crystal & space group & case & theory & remark & result & observed \\
\hline
wolframite-type MgWO$_{4}$ & P2/c, #13 & ε$_{biax}$ = +0.8% in the (001) plane & GGA-PBEsol & - & lowest optical-branch frequency at the BZ center (negative for an imaginary mode) 95.00 cm-1; average high-frequency dielectric constant 4.387; long-wavelength index of refraction (isotropic average) 2.094 & unstrained MgWO4 (P2/c): refractive index = 2.2027 (at 633 nm, greatest principal value, prism coupler) \\
Li$_{2}$HfI$_{6}$ & P$\bar{3}$1m, #162 & - & PET-OMAD-S+D3(BJ) (machine-learned potential) & - & lowest optical-branch frequency at the BZ center (negative for an imaginary mode) 45.55 cm-1 & - \\
InSnS$_{3}$ & P$\bar{3}$1m, #162 & - & rVV10 & - & heat of formation -0.46 eV/atom & - \\
PbSn$_{4}$SeTe$_{4}$ & I4mm, #107 & - & GGA-PBEsol & doubtful: the gap is so narrow that the bands may be inverted & m$_{h}$* (harmonic average over directions) 0.120 m0 & - \\
GaAl$_{5}$Sb$_{6}$ & P$\bar{4}$m2, #115 & - & PET-OMAD-S+D3(BJ) (machine-learned potential) & - & mean phonon thermal conductivity κ$_{ph}$ at a temperature of 300 K 29.43 W m-1 K-1; κ$_{L}$ (⊥ c, 300 K) 31.11 W m-1 K-1; lattice contribution to the c-axis thermal conductivity at 300 K 26.06 W m-1 K-1; isotropic average of the lattice thermal conductivity tensor at 300 K in the absence of isotopic disorder 29.97 W m-1 K-1 & - \\
Ca2SrO3 & P-3m1 & - & GGA-PBEsol & - & calculated min. direct gap 3.567 eV & - \\
MoO2Br2 & Cc & - & r2SCAN+rVV10 & - & unit-cell parameter a 15.43 angstrom; lattice constant b 3.911 angstrom; c-axis length 7.645 angstrom; theoretical density 4.273 g cm⁻³; mean nearest-neighbour (NN) spacing 2.019 angstrom; conventional unit cell angle β 104.2 deg & a = 15.223, b = 3.906, c = 7.711 Å (295 K, on the paper's own axes) \\
Hf2SiGe & Amm2 & on the lattice of Ti2SiGe & HSE06 hybrid DFT & doubtful & ⟨v$_{F}$⟩ 5.859 10⁵ m/s & - \\
YNi$_{4}$Ge & Cmmm, #65 & - & GGA-PBEsol & - & K$_{0}$ 165 GPa & - \\
Sr$_{5}$Ca$_{3}$Ru$_{2}$N$_{8}$ & P1, #1 & - & r2SCAN meta-GGA & - & mean interatomic distance between strontium and its 4 nearest neighbouring atoms 2.610 angstrom & - \\
Sr$_{2}$SnO$_{2}$SeS & Cm, #8 & +1% biaxial strain parallel to (100), zero out-of-plane strain & r2SCAN meta-GGA & - & lowest optical-branch frequency at the BZ center (negative for an imaginary mode) 77.98 cm-1; average high-frequency dielectric constant 4.949; long-wavelength index of refraction (isotropic average) 2.225 & - \\
YHf$_{2}$N$_{3}$ & P$\bar{3}$m1, #164 & - & SevenNet-0 (machine-learned potential) & - & volume 12.5 Å3/atom & - \\
MoP & P-6m2 & +2.25% shear strain between [11-20] and [1-100] & r2SCAN meta-GGA & - & bulk resistivity at room temperature 11.2 micro-ohm cm & - \\
InAl$_{3}$Ga$_{2}$N$_{6}$ & Cm, #8 & ε$_{biax}$ = +1.5% in the (001) plane & GGA-PBEsol & - & E$_{strain}$ 6.268 meV/atom; mean in-plane stress σ$_{∥}$ (positive = tensile) 5.696 GPa & - \\
TaNbBi2 & Pmm2 & +1% biaxial strain in the (010) plane & HISS & - & volume 22.4 Å3/atom & - \\
CaZnGa & P63/mmc & at 0.5 GPa & DFT-LDA & - & mean density of states in a window of roughly ±0.2 eV centred on E$_{F}$ 0.409 states/eV per atom & - \\
VNi$_{5}$ & C2/m, #12 & - & PET-OMat-S (machine-learned potential) & - & heat of formation -0.17 eV/atom & - \\
Ti$_{2}$Pt$_{2}$AlSb & I$\bar{4}$2d, #122 & - & r2SCAN meta-GGA & - & heat of formation -1.01 eV/atom & - \\
Sr$_{2}$ZrPbO$_{6}$ & Pm, #6 & - & GGA-PBEsol & - & heat of formation -2.47 eV/atom & - \\
Ti$_{2}$Ir$_{3}$Ga & P4/mmm, #123 & - & r2SCAN meta-GGA & - & mean density of states in a window of roughly ±0.2 eV centred on E$_{F}$ 0.999 states/eV per atom & - \\
Hf2Se4Br3Cl & P1 & - & r2SCAN+D3(BJ) & - & theoretical density 5.813 g cm⁻³; mean nearest-neighbour (NN) spacing 2.517 angstrom; unit-cell parameter a 6.670 angstrom; lattice constant b 6.967 angstrom; c-axis length 7.267 angstrom; mean interatomic distance between chlorine and its 2 nearest neighbouring atoms 2.607 angstrom & - \\
Ru$_{2}$Mo$_{3}$N$_{5}$ & P$\bar{6}$m2, #187 & - & PET-MAD-S 1.6 (machine-learned potential) & - & heat of formation -0.02 eV/atom & - \\
NbSe$_{2}$Br$_{2}$ & C2/m, #12 & - & DFT-LDA & - & calculated min. direct gap 0.532 eV & - \\
HgIn$_{2}$Se$_{4}$ & P$\bar{4}$2m, #111 & - & HSE06 hybrid DFT & without LO-TO splitting & highest-frequency Γ mode without LO–TO splitting 210 cm-1 & - \\